DFT results

tetragonal ordered CuIn$_{0.5}$Al$_{0.5}$Se$_{2}$ in I$\bar{4}$ by phonons at Γ and the response to a field (r2SCAN) => static dielectric constant ε$_{s}$ (AMSET input) 11.0, ħω_po 28 meV
orthorhombic Zn$_{2}$Cu$_{10}$Ca in Fmmm by linear response in r2SCAN => λ 0.27
monoclinic ordered Sr$_{0.5}$Ca$_{0.5}$O$_{2}$ in C2 by r2SCANh => computed band-gap energy 4.7 eV
HgGaAlSe4 in I-4 by r2SCANh => ε(0) 11
trigonal YLa$_{2}$O$_{3}$ in P$\bar{3}$m1 by r2SCAN meta-GGA => avg. imaginary dielectric constant from band-to-band transitions (800–2500 nm) 31.2, spectrally averaged (700–1350 nm) volume-normalised absorption of a small nanosphere in water 4.9 μm² per μm³, spectrally averaged (400–700 nm) volume-normalised absorption of a small nanosphere in water 59.9 μm² per μm³
TiMoN2 in P-6m2 by r2SCAN meta-GGA (remark: the magnetic order is undecided) => largest atomic magnetic moment 0.16 μB, saturation magnetization 0.10 T, absolute spin polarisation at the Fermi level 24 %, energy gain of the FM state over the most stable alternative spin configuration 0.2 meV per magnetic atom
cubic ZnTe by HSE06 with spin-orbit coupling => HSE06 band gap including spin-orbit coupling 1.92 eV, spin-orbit split-off energy Δ$_{SO}$ (HSE06) 0.980 eV, HSE06 spin splitting at the valence band maximum 0.000 meV, CBM spin splitting (HSE06) 0.000 meV, linear spin-splitting coefficient at the conduction band minimum (HSE06) 0.00 eV Å, Rashba contribution to the spin texture at the conduction band edge (HSE06) 0.00 %; vs experimental value: band gap = 2.3 eV (300 K)
orthorhombic GaTi$_{3}$N in Cmcm by phonons alone in r2SCAN, at 300 K => electron mean free path λ at 300 K (r2SCAN, with any SOC correction) 4.6 nm, phonon-limited electrical resistivity at 300 K (r2SCAN, including any spin-orbit correction) 30.13 μΩ cm
ZnBe3Se4 in R3m by HSE06 hybrid DFT => computed band-gap energy 3.1 eV
orthorhombic Al$_{4}$IrLa in Pmma by r2SCAN meta-GGA => heat of formation -0.8 eV per atom
TiFe14Si in Cmmm by r2SCAN meta-GGA => largest atomic magnetic moment 2.81 μB, saturation magnetization 2.09 T, absolute spin polarisation at the Fermi level 39 %, energy gain of the FM state over the most stable alternative spin configuration 62 meV per magnetic atom
PbSb2O6-type MnSb$_{2}$O$_{6}$ by r2SCAN meta-GGA => V/N 12 A^3/atom; vs experimental value: volume = 12.16 Å³/atom (298 K, diffraction)
orthorhombic InOF in Fddd, (100)-oriented surface by r2SCAN meta-GGA => surface energy σ 1.1 J m-2
skippenite (Bi$_{2}$TeSe$_{2}$) by r2SCAN+D4 => computed band-gap energy 1.0 eV; vs experimental value: Bi2TeSe2 (alloy, R-3m): band gap = 0.25 eV (ARPES at 10-80 K)
cubic GeC$_{2}$O$_{6}$ in Pa$\bar{3}$ by r2SCAN meta-GGA => heat of formation -1.4 eV per atom
Cd2PI in I-42d by r2SCAN's bands fitted to HSE06's (with spin-orbit coupling) => SOC-included HSE06 gap of the input bands 1.86 eV